With r2SCAN+D3(BJ)-ATM, we obtain for a S₄SnZr(100) slab (No. 4) (18.7 Å film) a surface energy of 0.61 J/m2.
Calculations on a (11-20)-cut slab of CuPt₂Sc₄Zn (about 9 Å thick ({110} on the underlying cubic axes), with Au for the outermost Cu) with DFT-HSE06 yield a work function of 3.74 eV.
Calculations on a sheet of Ta4WSe10 with vdW-DF2 yield a density of states within about 0.4 eV of the Fermi level of 0.483 states/eV per atom.
With r2SCAN+SOC, we obtain for the (11-20) surface of Ba2PtSi (R3m) (8.6 Å film) (remark: doubtful: it includes the strain energy of another functional's geometry) a surface energy of 0.55 J/m2.
With DFT-PBEsol, we obtain for a Mg₄Sn₃(100) slab (No. 71) (4.9 Å film) a surface energy of 0.70 J/m2.
With DFT-HSE06, we obtain for a (001)-oriented surface of scandium monogermanide (ScGe) (No. 141) (10.0 Å film) a theoretical band gap of 0.00 eV.
With DFT-HSE06, we obtain for a Be₂MgTe₃(010) slab (No. 9) (12.6 Å film) a mean distance to the nearest neighbour of 2.466 Å, a distance between the film's outermost nuclei of 10.79 Å and a shortest distance between two atoms of 2.352 Å.
With WC, we obtain for BiO₂Sc₂ (No. 139) a theoretical band gap of 0.00 eV.
With DFT-HSE06, we obtain for a Ba₂Bi₂Zn(100) slab (No. 36) (4.9 Å film) an electron affinity of 1.59 eV.
Calculations on a neutral Te interstitial in InGeGaTe3 (P3m1) (24-atom cell, from the pure elements) with BLYP (remark: doubtful: it includes the strain energy of another functional's geometry) yield a formation energy of 4.54 eV.
Calculations on an ordered In₀.₅Al₀.₅P₀.₂₅Sb₀.₇₅(010) slab (No. 8) (6.6 Å film) with DFT-HSE06 yield an electron affinity of 4.53 eV.
Calculations on a neutral vacancy on the F sublattice (VF) in FO₃ScSr₂ (No. 129) (28-atom cell) with DFT-r2SCAN yield a net spin moment of the cell of 1 μB and a largest spin moment on one atom of 0.034 μB.
Calculations on Al₂CaCu₂ (No. 129) with PET-OMAD-S (machine-learned potential) yield a volume of 17.5 Å³/atom.
Calculations on substitutional Zn on the Al site (ZnAl) in ordered CuGa₀.₅Al₀.₅Se₂ (No. 121) (1 in 5) with r2SCAN+D3(BJ)-ATM yield a substitution energy of 0.76 eV.
With HISS, we obtain for an Au₃InMg₄(10-10) slab (No. 166) (5.4 Å film) (remark: doubtful: it includes the strain energy of another functional's geometry) a surface energy of 0.78 J/m2.
Calculations on Co₃CuRu (No. 160) with PET-OMat-S (machine-learned potential) yield a volume of 11.8 Å³/atom.
With DFT-PBEsol, we obtain for the (110) surface of BaYAgSe3 (Cmcm) (4.0 Å film) a surface energy of 0.70 J/m2.
Calculations on Cu₂TaZn₃ (No. 123) with DFT-PBEsol yield an elastic constant C33 of 167.2 GPa, an elastic constant C44 of 113.3 GPa, a Poisson's ratio (Hill average) of 0.308, a longitudinal speed of sound in a polycrystal of 4.780 km/s, a transverse speed of sound in a polycrystal of 2.517 km/s and an elastic Debye temperature of 353.2 K.
With DFT-r2SCAN, we obtain for a neutral Sc self-interstitial (Scᵢ) in GaNSc₂Zr (No. 123) (40-atom cell, from the pure elements) a formation energy of 4.65 eV.
With PET-MAD-S 1.6 (machine-learned potential), we obtain for AuGeLa (No. 187) a formation energy of -0.96 eV/atom.
Calculations on a neutral vacancy on the O sublattice (VO) (site 1 of 4) in ordered Hf₀.₅Ti₀.₅GeO₄ (No. 44) (24-atom cell, from the pure elements) with DFT-r2SCAN yield a formation energy of 4.91 eV.
With WC, we obtain for an AsCs₂Tl(010) slab (No. 11) (9.9 Å film) an ionization energy of 2.28 eV.
Calculations on AlMo₂W₃ (No. 8) with DFT-r2SCAN yield a mean distance from Mo to its 8 nearest neighbours of 2.714 Å and a mean distance from W to its 8 nearest neighbours of 2.724 Å.
With DFT-r2SCAN, we obtain for substitutional vanadium on the Ta site in CRhTa₂ (No. 166) (1 in 14) a density of states within about 0.4 eV of the Fermi level of 0.529 states/eV per atom.
With DFT-r2SCAN, we obtain for ordered LaP₀.₂Sb₀.₈ (No. 139) a density of states within about 0.2 eV of the Fermi level of 0.070 states/eV per atom.
With DFT-HSE06, we obtain for a neutral vacancy on the C sublattice (VC) (site 3 of 3) in C₃Si₄Sn₃ (No. 1) (30-atom cell) a density of states within about 0.4 eV of the Fermi level of 0.210 states/eV per atom.
In experiments on bulk YNbO4 (C2/c), the band gap is 4.1 eV (powder, absorption edge and luminescence excitation). With DFT-HSE06, we obtain for a (010)-oriented surface of yttrium orthoniobate (YNbO₄) (No. 13) (10.8 Å film) a theoretical band gap of 4.73 eV.
Calculations on a Ni₈Sb(101) slab (No. 139) (12.9 Å film) with DFT-HSE06 (remark: doubtful: it includes the strain energy of another functional's geometry) yield a surface energy of 1.24 J/m2.
With DFT-PBEsol, we obtain for substitutional Ag on the Pt site (AgPt) (next to 4 Co, 4 Mn, 2 Ni and 2 Pt) in Co₂Mn₃Ni₅Pt₂ (No. 6) (1 in 4) a density of states within about 0.4 eV of the Fermi level of 1.250 states/eV per atom, a spin polarisation near the Fermi level of 9.05 %, a net spin moment of the cell of 28.96 μB and a largest spin moment on one atom of 3.140 μB.
Calculations on GeInTe₃ (No. 148) with MACE-MPA-0+D3(BJ) (machine-learned potential) yield a volume of 30.4 Å³/atom.
Calculations on Mg3WPt12 (P4/mmm) with DFT-r2SCAN yield a density of states within about 0.4 eV of the Fermi level of 0.660 states/eV per atom.
Calculations on substitutional Mo on the Ta site (MoTa) in ordered Ta₀.₅Nb₀.₅Al (No. 123) (1 in 8) with DFT-PBEsol yield a substitution energy of 0.34 eV.